Q: What does GGA-PBEsol give for monoclinic sodium hydroxide?
A: The lowest zone-center optical phonon frequency (negative if imaginary) is -373.5 cm⁻¹, the average high-frequency dielectric constant is 2.437 and the directionally averaged long-wavelength refractive index is 1.561.
In the lab, NaOH (orthorhombic, Cmcm) shows a refractive index of 1.457 (at 589 nm, least principal value).

Q: What does r²SCAN give for TaMoN2 [P-6m2, No. 187]?
A: The mean density of states in a window of roughly ±0.2 eV centred on EF is 0.392 states/eV per atom.

Task: estimate the HSE06@PBE result for RbLiTa2O6 [R3, No. 146] (on the lattice of KLiTa2O6).
Answer: calculated Eg (direct) 4.627 eV

Q: What does MS2 give for RhAl2 [Fm-3m, No. 225]?
A: The ΔEf is -0.61 eV atom⁻¹.

Q: What does GW (G0W0 from PBEsol) give for ScIn2AlN4 [P3m1]?
A: The calculated bandgap energy is 1.73 eV.

Task: estimate the SevenNet-l3i5+D3(BJ) (machine-learned potential) result for 3R-tungsten disulphide (+1% biaxial strain in the (10-10) plane).
Answer: mean atomic volume 17.6 Å³/atom
As measured, unstrained WS2 (R3m) has a volume of 17.74 Å³/atom (diffraction).

Q: What does SevenNet-0 (machine-learned potential) give for Fe2CoNi [P-6m2, No. 187]?
A: The bulk modulus B is 194 GPa.

Q: What does optB88-vdW give for PbSi3C3Sn [P3m1, No. 156]?
A: The mean density of states in a window of roughly ±0.4 eV centred on EF is 0.200 states/eV per atom.

Task: estimate the PBE+U result for Cu2CrSiO5 [P4/nmm, No. 129].
Answer: maximum spin magnetic moment on a single atom 2.900 μ_B

Q: What does GGA-PBEsol give for a two-dimensional structure of zirconium diiodide?
A: The calculated bandgap energy is 0.43 eV.

Q: What does GGA-PBEsol give for Ga6P4SbAs [Pm, No. 6] (-2.4% biaxial strain in the (001) plane)?
A: The harmonic average of the effective mass of holes over crystal directions is 0.174 mₑ, the elastic strain energy is 14.56 meV/atom and the mean biaxial stress (tension positive) is -4.491 GPa.

Q: What does LDA give for BaSrHf2O6 [P4/mmm, No. 123] (+3% biaxial strain in the (001) plane)?
A: The calculated Eg (direct) is 3.479 eV.